Computed values

* orthorhombic intermetallic MoCo5 (Cmmm, orthorhombic): GGA-PBEsol magnetization M 0.7 μ_B/atom
* tetragonal cesium copper fluoride (CsCuF4) (P4/mmm, tetragonal): SevenNet-0 (machine-learned potential) volume 16 Å^3/atom
* rock-salt YN (Fm-3m, cubic), biaxially strained by -0.8% in the (110) plane: MACE-MPA-0+D3(BJ) (machine-learned potential) volume 14 Å^3/atom; vs observed: unstrained YN (Fm-3m): volume 14.65 Å³/atom (diffraction)
* tetragonal Sr2ZrO2Se2 (I4/mmm, tetragonal): HSE strong optical absorption onset E_onset at 10 μm⁻¹ 3.566 eV, R(589 nm) 16.89 %, n at 589 nm 2.396, extinction coefficient at 589 nm 0.000, n at 193 nm 2.835, extinction coefficient at 193 nm 1.251
* monoclinic intermetallic Nb2CrMn3Ir6 (C2/m, monoclinic): r²SCAN (remark: doubtful: it relaxed to a cell whose proportions differ from the given one's by over 8%) density of electronic states g(E) within roughly 0.4 eV on either side of the Fermi level 0.704 states/eV per atom, spin polarisation of the electronic states near the Fermi level 30.98 %, largest on-site spin moment 3.818 μB
* trigonal VW3S4Te4 (P3m1, trigonal): GGA-PBEsol magnetization M 0.1 μ_B/atom
* rhombohedral beryllium zinc sulfide (Be2Zn5S7) (R3m, rhombohedral), biaxially strained by +3% in the (0001) plane: GW (G₀W₀@r2SCAN) calculated band-gap energy 3.9 eV
* orthorhombic chromium titanium bromide (CrTiBr5) (Immm, orthorhombic): TM calculated band-gap energy 0.0 eV
* ReMn2Ga (Fm-3m): MACE-MPA-0 (machine-learned potential) (remark: without LO-TO splitting) highest-frequency Γ mode without LO–TO splitting 240 cm⁻¹
* monoclinic HfPtS2Se2 (Cm, monoclinic): SCAN+rVV10 (remark: doubtful) m_h* (harmonic average over directions) 0.608 mₑ
* orthorhombic lanthanum osmium iridium silicide (La2OsIrSi4) (Amm2, orthorhombic): GGA-PBEsol enthalpy of formation -0.8 eV per atom
* trigonal niobium molybdenum tin carbide (NbMoSnC) (P-3m1, trigonal): HSE (remark: doubtful: it includes the strain energy of another functional's geometry) enthalpy of formation -0.3 eV per atom